DFT results

## Cs2YbBrCl3 (space group Cmmm)
HSE06 results
density: 4.034 g/cm^3
nearest-neighbor distance averaged over all atoms: 2.972 Å
cell parameter a: 7.602 Å
b: 17.80 Å
c lattice constant: 7.604 Å

## AuNi2In2 (space group I4mm)
r2SCAN results
density: 10.66 g/cm^3
nearest-neighbor distance averaged over all atoms: 2.647 Å
cell parameter a: 3.070 Å
c lattice constant: 17.97 Å
average distance from the Ni site to its 9 nearest neighbors: 2.579 Å

## CsHfSb (space group P4/nmm)
PBEsol results
density: 5.546 g/cm^3
nearest-neighbor distance averaged over all atoms: 3.180 Å
cell parameter a: 4.539 Å
c lattice constant: 12.59 Å
average distance from the Hf site to its 4 nearest neighbors: 2.878 Å

## Cs5AuAsP (space group R-3m), R-3m order with 0% unlike pairs
HSE06 results
density: 5.057 g/cm^3
nearest-neighbor distance averaged over all atoms: 3.240 Å
cell parameter a: 6.231 Å
c lattice constant: 56.69 Å

## CaO (space group P6_3/mmc)
r2SCAN results
density: 3.356 g/cm^3
nearest-neighbor distance averaged over all atoms: 2.406 Å
cell parameter a: 3.318 Å
c lattice constant: 5.821 Å
average distance from the Ca site to its 6 nearest neighbors: 2.406 Å
measured: CaO (Fm-3m): density = 3.32 g/cm³ (theoretical density)

## Au4Ge (space group I-42m)
r2SCAN results
density: 15.05 g/cm^3
nearest-neighbor distance averaged over all atoms: 2.558 Å
cell parameter a: 5.871 Å
average distance from the Ge site to its 8 nearest neighbors: 2.579 Å

## Y2NiCd (space group P2_1/m)
r2SCAN results
density: 6.213 g/cm^3
nearest-neighbor distance averaged over all atoms: 2.850 Å
cell parameter a: 6.170 Å
b: 4.494 Å
c lattice constant: 7.207 Å
∠(a, c) of the conventional cell: 111.1 degrees

## CaCo2P2 (space group I4/mmm)
PBEsol results
density: 5.368 g/cm^3
nearest-neighbor distance averaged over all atoms: 2.360 Å
cell parameter a: 3.800 Å
c lattice constant: 9.422 Å
average distance from the Ca site to its 16 nearest neighbors: 2.989 Å
measured: a = 3.858, c = 9.593 Å

## La2InSi2 (space group C2/m)
PBEsol results
density: 6.014 g/cm^3
nearest-neighbor distance averaged over all atoms: 2.739 Å
cell parameter a: 11.38 Å
b: 4.455 Å
c lattice constant: 11.10 Å
∠(a, c) of the conventional cell: 118.3 degrees

## MgCeNi2P2 (space group P-3m1)
PBEsol results
density: 6.293 g/cm^3
nearest-neighbor distance averaged over all atoms: 2.433 Å
cell parameter a: 3.900 Å
c lattice constant: 6.887 Å
average distance from the Ce site to its 14 nearest neighbors: 3.034 Å

## YC (space group Cmcm)
r2SCAN results
density: 5.183 g/cm^3
nearest-neighbor distance averaged over all atoms: 2.091 Å
cell parameter a: 3.394 Å
b: 12.99 Å
c lattice constant: 2.934 Å
average distance from the C site to its 2 nearest neighbors: 1.669 Å

## cubic PbVO3
PBEsol results
density: 8.872 g/cm^3
nearest-neighbor distance averaged over all atoms: 2.087 Å
cell parameter a: 3.855 Å
average distance from the Pb site to its 12 nearest neighbors: 2.726 Å

## CaSnS2 (space group R-3m)
r2SCAN results
density: 3.807 g/cm^3
nearest-neighbor distance averaged over all atoms: 2.878 Å

## PbSnS2 (space group Amm2)
r²SCAN+rVV10 results
density: 6.544 g/cm^3
nearest-neighbor distance averaged over all atoms: 2.635 Å
cell parameter a: 4.146 Å
b: 4.102 Å
c lattice constant: 11.64 Å
mean first-shell distance ⟨R⟩ for the S site: 2.826 Å
measured: PbSnS2 (teallite, Pnma): density = 6.48 g/cm³ (from X-ray cell)

## NaMoGa2F6 (space group Fm-3m)
HSE06 results
density: 3.956 g/cm^3
nearest-neighbor distance averaged over all atoms: 2.260 Å
cell parameter a: 8.551 Å
average distance from the Ga site to its 12 nearest neighbors: 3.025 Å

## SbTeO (space group I4/mmm)
r2SCAN results
density: 6.621 g/cm^3
nearest-neighbor distance averaged over all atoms: 2.455 Å
cell parameter a: 3.970 Å
c lattice constant: 16.89 Å
mean first-shell distance ⟨R⟩ for the Te site: 2.739 Å

## CrIr2Rh (space group P4/mmm)
r2SCAN results
density: 16.29 g/cm^3
nearest-neighbor distance averaged over all atoms: 2.687 Å
cell parameter a: 3.805 Å
c lattice constant: 3.796 Å
average distance from the Ir site to its 12 nearest neighbors: 2.689 Å

## CaTiO3 (space group P4/mbm)
HSE06 results
density: 4.043 g/cm^3
nearest-neighbor distance averaged over all atoms: 2.041 Å
cell parameter a: 5.364 Å
c lattice constant: 3.881 Å
average distance from the Ti site to its 6 nearest neighbors: 1.940 Å
measured: CaTiO3 (Pnma): density = 4.02 g/cm³ (ceramic, fired body)

## Cs2AgCoCl6 (space group P-3m1)
PBEsol results
density: 3.855 g/cm^3
nearest-neighbor distance averaged over all atoms: 2.552 Å
cell parameter a: 7.043 Å
c lattice constant: 6.470 Å
average distance from the Cs site to its 9 nearest neighbors: 3.530 Å

## Ca6Cr2O (space group Fm-3m)
r2SCAN results
remark: not the ground state
density: 2.348 g/cm^3
nearest-neighbor distance averaged over all atoms: 2.671 Å
cell parameter a: 10.06 Å
average distance from the Cr site to its 12 nearest neighbors: 3.560 Å

## GeSi8C (space group R3m)
r2SCAN results
density: 2.793 g/cm^3
nearest-neighbor distance averaged over all atoms: 2.220 Å
cell parameter a: 3.728 Å
c lattice constant: 45.84 Å
average distance from the Ge site to its 4 nearest neighbors: 2.345 Å

## HgMoO4 (space group P2/c)
r2SCAN results
density: 7.618 g/cm^3
nearest-neighbor distance averaged over all atoms: 1.885 Å
cell parameter a: 5.219 Å
b: 5.911 Å
c lattice constant: 5.094 Å
∠(a, c) of the conventional cell: 90.60 degrees

## Pb3Cl4Br2 (space group P-3m1)
r²SCAN+rVV10 results
density: 5.731 g/cm^3
nearest-neighbor distance averaged over all atoms: 3.004 Å
cell parameter a: 4.979 Å
c lattice constant: 12.46 Å
average distance from the Pb site to its 6 nearest neighbors: 3.040 Å

## RhNiZnGa (space group F-43m), +2.4% biaxial strain in the (110) plane
r2SCAN results
density: 9.527 g/cm^3
nearest-neighbor distance averaged over all atoms: 2.512 Å
shortest Zn–neighbor distance in the first coordination shell: 2.516 Å
largest Zn–ligand distance in the first coordination shell: 2.607 Å
out-of-plane strain ε_⊥ for the (110) orientation: -2.421 %